DFT results

- Al2GaB2P5 [Cm]: vdW-DF3-opt1 theoretical minimum direct band gap 0.425 eV
- MgCdTe2 [Pmn21]: HISS theoretical minimum direct band gap 2.661 eV
- Ba3B2Ti3O12 [P-62m], -0.8% biaxial strain in the (0001) plane: MGGAC theoretical minimum direct band gap 3.303 eV
- scheelite ZrGeO4, -0.8% biaxial strain parallel to (100): DD-RSH-CAM theoretical minimum direct band gap 7.436 eV
- Sr3Ag2Cd2P4 [P-3m1]: DFT (PBEsol) (remark: doubtful: the gap is so narrow that the bands may be crossed or inverted) theoretical minimum direct band gap 0.038 eV
- Ca3SiO [Imma]: r²SCAN+D3(BJ) theoretical minimum direct band gap 0.257 eV; vs measured: band gap = 0.87 eV (powder, diffuse reflectance)
- chalcopyrite ZnSiAs2 [I-42d], at 6 GPa: GW (G0W0 from r²SCAN) theoretical minimum direct band gap 1.546 eV; vs measured: ZnSiAs2 (I-42d) at ambient pressure: smallest direct gap = 2.13 eV (300 K, A transition, electroreflectance)
- CuHg2AlSe4 [I-4], in the CuHg2AlS4 lattice: B1WC theoretical minimum direct band gap 1.189 eV